{"formula": "As2FeHf4Zr2", "sg": "Amm2", "case": "under uniaxial strain of -3% in the [010] direction", "xc": "HSE12", "calculated band gap [eV]": 0.00}
{"formula": "HgMgZr", "sg": "P4/nmm", "case": "in the MgZrZn lattice", "xc": "hybrid DFT (HSE06)", "calculated band gap [eV]": 0.00}
{"formula": "HfTe5", "sg": "Cmcm", "case": "uniaxial [100] strain of -4.5%, laterally clamped", "xc": "rev-vdW-DF2", "calculated band gap [eV]": 0.00, "experiment": "unstrained HfTe5 (Cmcm): band gap 0.01 eV (single crystal, 15 K, ARPES)"}
{"formula": "NbPt2Ni", "sg": "I4/mmm", "xc": "hybrid DFT (HSE06)", "calculated band gap [eV]": 0.00}
{"formula": "CdPd2Sc", "sg": "Fm-3m", "xc": "WC", "calculated band gap [eV]": 0.00}
{"formula": "O6SnSrZr2", "sg": "R3", "case": "at 4 gigapascals", "xc": "hybrid DFT (HSE06)", "calculated band gap [eV]": 3.70}
{"formula": "AlCuTi2", "sg": "P2_1/m", "case": "uniaxial [100] strain of +2.4%, laterally clamped", "xc": "vdW-DF", "calculated band gap [eV]": 0.00}
{"formula": "B2O6Sr3", "sg": "R-3c", "xc": "DD-r2SCANH", "calculated band gap [eV]": 7.92}
{"formula": "PSb2Y3", "sg": "P-3m1", "case": "-0.75% isotropic strain within the (0001) plane", "xc": "DFT (PBEsol)", "calculated band gap [eV]": 0.00}
{"formula": "C16H4F10N4", "sg": "P-1", "xc": "DFT (LDA)", "calculated band gap [eV]": 1.88}
{"formula": "Al5As4Sb", "sg": "I-4", "case": "under uniaxial strain of +0.75% in the [001] direction", "xc": "MS2", "calculated band gap [eV]": 1.66}
{"formula": "Mn2Ni4PdPt", "sg": "Pmm2", "xc": "PBEsol+DMFT", "calculated band gap [eV]": 0.00}
{"formula": "Ge4Se3Te", "sg": "Pm", "case": "under uniaxial strain of -0.8% in the [010] direction", "xc": "rSCAN", "calculated band gap [eV]": 0.77}
{"formula": "MgSn2As2", "sg": "R-3m", "xc": "DFT (PBEsol)", "calculated band gap [eV]": 0.00}
{"formula": "LaAlP2O6", "sg": "R-3m", "case": "at 15 GPa", "xc": "QSGW", "remark": "doubtful: the k-points may have missed a band edge, or a crossing of bands", "calculated band gap [eV]": 6.26}
{"formula": "Pb3Ti2SnO9", "sg": "Cm", "case": "-3% uniaxial strain along [001]", "xc": "HSEsol", "calculated band gap [eV]": 3.47}